Calculated properties

Task: estimate the PET-OMAD-S (machine-learned potential) result for Sb₂Se₃ [P2₁/m] (remark: without LO-TO splitting).
Answer: highest Γ-point phonon frequency 208 cm-1
Experimentally, Sb2Se3 (orthorhombic Pbnm, Pnma) has a highest zone-centre phonon of 213.3 cm⁻¹ (single crystal, Raman spectroscopy).

Task: estimate the B3LYP result for TlPS₂TeSe [P1].
Answer: computed electronic band gap 1.91 eV

Q: What does MACE-MPA-0 (machine-learned potential) give for ZnAlB₄ [P6/mmm]?
A: The softest optical mode frequency at q = 0 (negative if unstable) is 41.05 cm-1.

Task: estimate the BLYP result for SrNiAuZn [R3m].
Answer: DOS near E_F (about ±0.2 eV) 0.463 states/eV per atom and average band velocity magnitude at E_F 5.224 10⁵ m/s

Q: What does PBEsol give for SrZrPt₂ [P4/mmm]?
A: The formation energy is -0.88 eV/atom.

Q: What does r2SCAN give for kesterite Li₂CuPS₄?
A: The density ρ is 2.637 g cm⁻³, the mean distance to the closest neighbouring atom is 2.188 angstrom, the a-axis lattice constant is 5.514 angstrom, the cell length c is 9.802 angstrom and the ⟨d⟩ from the Li site to its 4 NNs is 2.452 angstrom.

Task: estimate the BEEF-vdW result for Hf3ZrO [Pm-3m].
Answer: computed electronic band gap 0.00 eV

Task: estimate the HSE06+BSE result for orthorhombic tridymite (SiO2) [C2221] (-2% uniaxial strain along [001]).
Answer: binding energy E_bind of the lowest momentum-direct exciton 1.310 eV and refractive index at λ = 589 nm from the Bethe–Salpeter equation 1.535
Experimentally, unstrained SiO2 (amorphous) has a refractive index of 1.46 (glass). Experimentally, unstrained SiO2 (α-quartz, P3121) has an exciton binding energy of 0.6 eV (single crystal, approximate, absorption edge minus first exciton peak).

Q: What does PBEsol give for TiNb₂Ru₂N₅ [P3m1] (remark: without LO-TO splitting)?
A: The highest Γ-point phonon frequency is 633 cm-1.

Q: What does SCAN give for WTiC₂ [Amm2]?
A: The DOS near E_F (about ±0.2 eV) is 0.406 states/eV per atom.

Q: What does r2SCAN+D3(BJ) give for Li₂CdSiS₂Te₂ [Fmm2] (remark: doubtful)?
A: The static dielectric constant is 8.9.

Task: estimate the PBEsol result for Ti₂VAlC₂ [P6₃mc].
Answer: DOS near E_F (about ±0.4 eV) 0.404 states/eV per atom, isotropic shear modulus μ (Hill approximation) 141.3 GPa, modulus of elasticity (Hill average) 336.0 GPa, stiffness matrix element C11 373.9 GPa, stiffness matrix element C12 88.64 GPa and stiffness matrix element C13 92.17 GPa

Q: What does r2SCAN give for chalcopyrite CdSnAs₂ [I-42d] (-1% biaxial strain in the (100) plane)?
A: The E(ε) − E(0) is 1.288 meV atom⁻¹ and the average in-plane stress (tensile positive) is -0.733 GPa.

Q: What does PBEsol give for Ag₂ZnSiSTe₃ [Cm]?
A: The isotropic shear modulus μ (Hill approximation) is 17.16 GPa, the modulus of elasticity (Hill average) is 46.49 GPa, the highest Γ-point phonon frequency of the simulation cell is 428.7 cm-1, the polycrystalline Poisson's ratio ν (Hill average) is 0.354, the longitudinal wave speed c_L in a polycrystal is 3.663 km/s and the v_t (polycrystal) is 1.741 km/s.

Task: estimate the LDA result for Na₂Li₂SnO₄ [C2/m] (+3% uniaxial strain along [100]).
Answer: E(ε) − E(0) 3.458 meV atom⁻¹ and uniaxial normal stress (compression negative) 3.224 GPa

Q: What does r2SCAN give for Na₂LiWO₃F₃ [R3] (remark: doubtful)?
A: The harmonic mean of the directional hole effective masses is 5.612 m0.

Task: estimate the HSE06+D3(BJ) result for SO₃ [P2₁/c] (+3% shear strain between [001] and [010]).
Answer: softest optical mode frequency at q = 0 (negative if unstable) 40.37 cm-1

Task: estimate the r2SCAN result for Na₃AlP₂ [Ibam].
Answer: formation energy -0.65 eV/atom

Task: estimate the PBEsol result for HfSnO4 [I-4m2] (-0.8% biaxial strain in the (110) plane).
Answer: softest optical mode frequency at q = 0 (negative if unstable) 124.0 cm-1, directionally averaged lattice thermal conductivity κ_L at 300 K 19.07 W m-1 K-1, lattice thermal conductivity κ_⊥ (normal to c) at 300 K 23.38 W m-1 K-1, c-axis lattice thermal conductivity at 300 K 10.44 W m-1 K-1 and isotopically pure lattice thermal conductivity κ_pure at 300 K, averaged over x, y and z 19.30 W m-1 K-1

Task: estimate the r2SCAN result for YSc₃GaN₅ [R3m].
Answer: computed electronic band gap 0.74 eV

Q: What does SevenNet-l3i5 (machine-learned potential) give for Ti₂Pt₃ [C2/m]?
A: The bulk elastic modulus is 194 GPa.

Task: estimate the r2SCAN result for ordered Mg₀.₇₅Cd₀.₂₅ [Pm-3m].
Answer: electrical resistivity at 300 K 5.2 micro-ohm cm

Q: What does PBEsol give for Ir₂Ni [P-3m1] (+2% uniaxial strain along [11-20], other dimensions held)?
A: The DOS near E_F (about ±0.2 eV) is 1.333 states/eV per atom, the average band velocity magnitude at E_F is 3.829 10⁵ m/s, the spin polarization ratio near the Fermi energy is -5.35 %, the largest on-site spin moment is 0.095 μB, the E(ε) − E(0) is 9.641 meV atom⁻¹ and the uniaxial normal stress (compression negative) is 11.37 GPa.

Q: What does LDA give for In₂GaNSb₂ [P3m1] (+3% biaxial strain in the (11-20) plane)?
A: The cell volume per atom is 25.8 Å^3/atom.

Q: What does PBEsol give for Ba2AgP [R3m]?
A: The formation energy is -0.60 eV/atom.

Q: What does WC give for BaSrLa₄Ca₂O₁₀ [I422] (remark: doubtful: it includes the strain energy of another functional's geometry)?
A: The formation energy is -3.23 eV/atom.

Q: What does HSE06 give for Ga₃AsBi₂ [P3m1]?
A: The cell volume per atom is 28.9 Å^3/atom.

Q: What does PBEsol give for Ca2AlTaO6 [Fm-3m]?
A: The isotropic shear modulus μ (Hill approximation) is 109.6 GPa, the modulus of elasticity (Hill average) is 275.2 GPa, the stiffness matrix element C11 is 346.9 GPa, the stiffness matrix element C12 is 108.4 GPa and the stiffness matrix element C44 is 103.5 GPa.

Q: What does r2SCAN give for InAl5N4As2 [R3] (+1.6% biaxial strain in the (0001) plane)?
A: The static dielectric constant is 12.5.

Q: What does r2SCAN give for MoCo2 [Cmcm]?
A: The DOS near E_F (about ±0.2 eV) is 1.017 states/eV per atom.

Task: estimate the SevenNet-l3i5+D3(BJ) (machine-learned potential) result for Cs₂PbBrI₃ [Immm].
Answer: cell volume per atom 50.6 Å^3/atom

Task: estimate the PBE0+SOC result for CaWS₄ [I4₁/a].
Answer: computed electronic band gap 2.44 eV